Crystal & Symmetry & Case & Functional & Remark & Result & experimental value \\
\hline
CoNi2Fe2 & R3m & - & PET-OMat-S (machine-learned potential) & - & lowest optical-branch frequency at the BZ center (negative for an imaginary mode) 66.64 cm⁻¹ & - \\
ordered Hg$_{0.4}$Mg$_{0.6}$S$_{0.8}$Se$_{0.2}$ & R3m, No. 160 & ε$_{biax}$ = -1% in the (0001) plane & DFT-PBEsol & - & V/N 24.1 Å^3/atom & - \\
Ti$_2$N$_2$O & Cmc2$_1$, No. 36 & under uniaxial strain of -3% in the [001] direction, other dimensions fixed & DFT-PBE & - & energy difference ΔE with respect to the unstrained lattice 5.964 meV/atom; tension-positive uniaxial stress -3.250 GPa & - \\
ZrSiC$_2$ & P6$_3$mc, No. 186 & ε$_{biax}$ = +3% in the (0001) plane & GW (G0W0 from PBEsol) & - & calculated band gap 1.31 eV & - \\
ordered CdS$_{0.5}$Se$_{0.5}$ & Pmn2$_1$, No. 31 & [100]–[010] shear strain: +3.6% & DFT (LDA) & - & energy difference ΔE with respect to the unstrained lattice 1.650 meV/atom; τ 0.579 GPa & - \\
Cs2SnBr6 & Fm-3m & on the lattice of Cs2SnI6 & DFT (LDA) & - & Poisson's ratio (Voigt–Reuss–Hill average) 0.036; polycrystalline P-wave velocity 1.036 km s⁻¹; polycrystalline shear wave velocity 0.719 km s⁻¹; Debye temperature from elastic wave velocities 67.65 K & - \\
ScAlZrO$_5$ & Amm2, No. 38 & pressurized to 6 GPa & DFT-PBEsol & doubtful & hole eff. mass (directional harmonic avg.) 1.554 m0 & - \\
Ge & Cmcm, No. 63 & - & DFT-PBE & without LO-TO splitting & top zone-centre optical mode 290 cm⁻¹ & Ge (diamond, Fd-3m): highest zone-centre phonon = 300.7 cm⁻¹ (single crystal, 298 K, Raman scattering) \\
Co$_3$NiCu$_3$Zn & P-6m2, No. 187 & pressurized to 4 GPa & DFT-PBEsol & - & V/N 10.9 Å^3/atom & - \\
Cd$_6$S$_4$SeTe & P3m1, No. 156 & - & DFT (r2SCAN) & - & calculated band gap 0.18 eV & - \\
ordered In$_{0.5}$Al$_{0.5}$As & Pmn2$_1$, No. 31 & - & RPBE+D3 & - & V/N 26.0 Å^3/atom & - \\
ordered AlTe$_{0.25}$Se$_{0.5}$S$_{0.25}$ & P3m1, No. 156 & - & r²SCAN+D3(BJ) & doubtful: it includes the strain energy of another functional's geometry & formation enthalpy -0.73 eV per atom & - \\
BaTiO3 & Amm2 & +3.6% biaxial strain in the (001) plane & HSEsol & - & calculated band gap 3.47 eV & unstrained BaTiO3 (perovskite, P4mm): band gap = 3.3 eV (approximate) \\
Ba$_3$Ca$_2$Bi$_3$ & P-4m2, No. 115 & - & PBE+D3(BJ) & - & V/N 39.7 Å^3/atom & - \\
ordered In$_{0.5}$Ga$_{0.5}$S & - & 2D form, isotropic in-plane strain of +1% & DFT-PBE & doubtful & hole eff. mass (directional harmonic avg.) 3.049 m0 & - \\
MnCoNi6 & P4/mmm & -1.6% biaxial strain in the (001) plane & DFT-PBEsol & - & net magnetization 1.12 μB/atom & - \\
Ba$_2$ZrPbO$_6$ & P4/mmm, No. 123 & pressurized to 2.5 GPa & DFT-PBEsol & - & V/N 14.9 Å^3/atom & - \\
Co6AgNi & P-6m2 & - & PET-OMat-S (machine-learned potential) & - & formation enthalpy 0.18 eV per atom & - \\
FePtNi6 & Cmcm & - & PET-OMat-S (machine-learned potential) & - & V/N 11.6 Å^3/atom & - \\
VNbN$_2$ & P3m1, No. 156 & at the lattice parameters of TaNbN$_2$ & DFT (LDA) & - & near-Fermi-level density of states (DOS, window half-width ≈ 0.2 eV) 0.536 states/eV per atom; mean carrier speed at the Fermi energy 2.347 10⁵ m/s & - \\
ordered Mg$_{0.25}$Zn$_{0.75}$O & P3m1, No. 156 & +1% (0001) biaxial strain, out-of-plane dimension fixed & HSE06@PBE & - & calculated band gap 2.83 eV & Mg0.25Zn0.75O (alloy, wurtzite, P63mc): band gap = 3.8 eV (film, 300 K, optical absorption) \\
IrAl$_3$ & C2/m, No. 12 & - & DFT (LDA) & - & near-Fermi-level density of states (DOS, window half-width ≈ 0.2 eV) 0.306 states/eV per atom & - \\
Mo2S3Te & P3m1 & -3% biaxial strain in the (0001) plane & r²SCAN+D3(BJ) & - & hole eff. mass (directional harmonic avg.) 1.514 m0; energy difference ΔE with respect to the unstrained lattice 29.61 meV/atom; direction-averaged in-plane stress σ$_{ip}$ (positive for tension) -8.422 GPa & - \\
GaNbO4 & P21/c & - & SevenNet-l3i5 (machine-learned potential) & - & G$_H$ 83.85 GPa; Hill-averaged Young's modulus 223.6 GPa; Poisson's ratio (Voigt–Reuss–Hill average) 0.333; polycrystalline P-wave velocity 7.433 km s⁻¹; polycrystalline shear wave velocity 3.719 km s⁻¹; Debye temperature from elastic wave velocities 570.0 K & - \\
Sb$_2$AsPO$_{10}$ & C2, No. 5 & - & DFT-PBE & - & shortest As nearest-neighbour distance 1.708 Å; maximum distance from As to its first-shell neighbors 1.720 Å & - \\
ordered ScGa$_{0.5}$Al$_{0.5}$O$_3$ & P-6m2, No. 187 & - & DFT-PBEsol & - & C$_{13}$ 144.4 GPa; C$_{33}$ 296.1 GPa; C$_{44}$ 118.2 GPa; Poisson's ratio (Voigt–Reuss–Hill average) 0.296; polycrystalline P-wave velocity 8.624 km s⁻¹; polycrystalline shear wave velocity 4.642 km s⁻¹ & - \\
GeSi9C4 & Cm & +0.5% biaxial strain in the (100) plane & DFT (r2SCAN) & - & maximum distance from C to its first-shell neighbors 2.061 Å; (100) out-of-plane strain -0.204 % & - \\
LaScNiO4 & I4mm & - & DFT-PBEsol & - & near-Fermi-level density of states (DOS, window half-width ≈ 0.2 eV) 0.259 states/eV per atom; spin polarization near the Fermi level -61.49 %; maximum local spin moment 0.322 μB & - \\
ZrTe$_2$I$_2$ & - & 2D form, at the lattice parameters of ThTe$_2$I$_2$ & DFT (r2SCAN) & - & calculated band gap 1.14 eV & - \\
PbFCl-type BaFI & - & -1.5% [110] uniaxial strain & PBE+D3(BJ) & doubtful: it relaxed to a cell whose proportions differ from the given one's by over 8% & hole eff. mass (directional harmonic avg.) 0.907 m0; energy difference ΔE with respect to the unstrained lattice 1.025 meV/atom; tension-positive uniaxial stress -0.759 GPa & - \\
Sb$_2$V$_2$P$_3$Cl$_3$ & Pmm2, No. 25 & pressurized to 2 GPa & DFT-PBEsol & - & maximum distance from Sb to its first-shell neighbors 2.684 Å; volume change -4.731 % & - \\
PbAs$_2$O$_6$ & P-31m, No. 162 & - & PET-OMat-S (machine-learned potential) & - & lowest optical-branch frequency at the BZ center (negative for an imaginary mode) 78.75 cm⁻¹ & - \\